## alpha-beryllium monoxide, (0001) plane strained biaxially by +1.2%
GW (G0W0 from PBE) results
theoretical band gap: 9.87 eV
measured: unstrained BeO (wurtzite, P63mc): band gap 10.6 eV

## Li3Pb intermetallic (space group Fm-3m, #225)
SCAN results
cell volume per atom: 18.4 Å³ per atom
measured: volume 18.69 Å³/atom (diffraction)

## SrMg2 intermetallic (space group P63/mmc, #194)
DFT (LDA) results
min. optical phonon freq. at Γ (imag. as negative): 63.97 cm-1

## W2SiGe (space group Pmmm, #47)
DFT-PBEsol results
density of states N(E) averaged over approximately EF ± 0.2 eV: 0.659 states/eV per atom
average band velocity magnitude at EF: 6.389 10⁵ m/s

## Fe4Co5Ni intermetallic (space group P4/mmm, #123), +3% axial strain along [100] at fixed cross-section
DFT-r2SCAN results
net magnetization: 2.14 Bohr magnetons per atom

## KSbV2O8 (space group R-3)
DFT-PBE results
electron band mass: 2.99 mₑ

## TaFe2Al intermetallic (space group Fm-3m, #225), in the unit cell of CrFe2Al
PET-OMat-S (machine-learned potential) results
min. optical phonon freq. at Γ (imag. as negative): 265.9 cm-1

## hafnium vanadium silicide (HfV3Si4) (space group Pm, #6)
DFT-PBEsol results
density of states N(E) averaged over approximately EF ± 0.2 eV: 0.783 states/eV per atom

## lutetium nickel oxide (Lu2Ni2O5) (space group Pbam, #55)
DFT-r2SCAN results
theoretical k-mesh bandgap (can be wider than the actual bandgap, values under 0.1 eV given as 0): 1.62 eV

## MoSSe (space group P-6m2, #187), -0.8% uniaxial deformation along [1-100]
GW (G0W0 from PBEsol) results
theoretical minimum vertical band gap: 1.415 eV

## Sn4S7Se (space group P3m1, #156), (0001) plane strained biaxially by +1.2%
HSE06@PBE results
theoretical band gap: 1.53 eV

## CoCuAl2 intermetallic (space group P4/mmm, #123)
DFT-PBE results
a: 2.893 Å
lattice parameter c: 5.974 Å
ρ_calc: 5.860 g/cc
average nearest-neighbor distance: 2.505 Å
shortest Co nearest-neighbour distance: 2.476 Å
maximum distance from Co to its first-shell neighbors: 2.476 Å

## indium gallium nitride (InGaN2) (space group P-4m2, #115), (001) plane strained biaxially by -2%
SevenNet-0 (machine-learned potential) results
remark: without LO-TO splitting
top zone-centre optical mode: 607 cm-1

## hcp copper, (11-20) plane strained biaxially by +2%
DFT-PBEsol results
theoretical band gap: 0.00 eV
measured: unstrained Cu (Fm-3m): band gap 0 eV (a metal, no gap)

## iron oxide (Fe7O8) (space group R-3m, #166)
DFT (LDA) results
net magnetization: 0.28 Bohr magnetons per atom

## GaBNAs (space group P-6m2), on the lattice of AlBNAs
PBE+D3(BJ) results
average nearest-neighbor distance: 1.876 Å
mean Ga-site bond distance (CN = 3): 1.876 Å

## barium magnesium titanium oxide (BaMgTi2O6) (space group R3m, #160)
DFT-PBE results
harmonic mean of the directional hole effective masses: 1.498 mₑ

## mercury(I) tungstate (space group I4/mmm, #139)
DFT-r2SCAN results
remark: doubtful: it includes the strain energy of another functional's geometry
formation energy: -1.17 eV per atom
measured: Hg2WO4 (phase not stated): formation enthalpy -958 kJ/mol (298 K)

## zirconium titanium nitride (Zr2TiN3) (space group Immm, #71)
DFT-PBE results
remark: doubtful: it includes the strain energy of another functional's geometry
formation energy: -1.89 eV per atom

## zinc-blende aluminium antimonide
PET-OMAD-S+D3(BJ) (machine-learned potential) results
cell volume per atom: 28.2 Å³ per atom
measured: volume 28.86 Å³/atom (diffraction)

## BSbO4 (space group I41/amd, #141)
r2SCAN+D3(BJ) results
min. optical phonon freq. at Γ (imag. as negative): 148.5 cm-1
ε∞ (isotropic average): 4.117
zero-frequency electronic refractive index (directional average): 2.029
birefringence (ne − no): -0.021

## CdHgSTe (space group P3m1, #156), (0001) plane strained biaxially by +0.8%
DFT-PBEsol results
total energy per atom referenced to zero strain: 0.779 meV atom⁻¹
avg. in-plane stress (+ = tension): 0.602 GPa

## Ga3NSb2 (space group I-4m2, #119)
revPBE results
cell volume per atom: 23.9 Å³ per atom

## BiSbSTe2 (space group R3m)
r2SCAN+rVV10 results
min. optical phonon freq. at Γ (imag. as negative): 38.51 cm-1